At the HSEsol level, triclinic C28H12F4N4O2S2 (space group P-1, #2) shows a calculated smallest direct gap of 0.756 eV.

According to GGA-PBEsol, tetragonal Cu2HgTiS4 (space group I-42m, #121) (+0.75% [100] uniaxial strain) has a calculated smallest direct gap of 0.435 eV.

According to HSE, trigonal FrCsNaSb (space group P-3m1, #164) has a calculated smallest direct gap of 0.825 eV, a shear modulus (Hill average) of 5.98 GPa, a Young's modulus (Hill average) of 14.83 GPa, an elastic constant C11 of 22.87 GPa, an elastic constant C12 of 8.12 GPa and an elastic constant C13 of 6.91 GPa.

According to HSE, monoclinic Sn2Ge5Se3Te4 (space group Cm, #8) ((100)-plane biaxial strain: +3%) has a calculated smallest direct gap of 0.328 eV.

At the PBEsol+D3 level, orthorhombic CsMgZn3As3 (space group Pmm2, #25) (in the CsCdZn3As3 lattice) shows a calculated smallest direct gap of 0.157 eV.

At the HSE level, delafossite AgAlO2 (space group R-3m, #166) (-2.4% [1-100] uniaxial strain) shows a calculated smallest direct gap of 4.139 eV, an energy relative to the unstrained cell of 5.947 meV/atom and a uniaxial stress, positive in tension of -7.116 GPa.

According to HSE06@PBE, tetragonal MgZn2O3 (space group I-4m2, #119) ((110)-plane biaxial strain: +2%) has a calculated smallest direct gap of 3.130 eV. In experiments on MgZn2O3 (alloy, P63mc), the band gap is 3.99 eV (film, optical transmission).

According to HSE06@PBE, Zn4TeSSe2 (space group Cm) (+2.4% uniaxial strain along [010], other dimensions held) has a calculated smallest direct gap of 1.789 eV.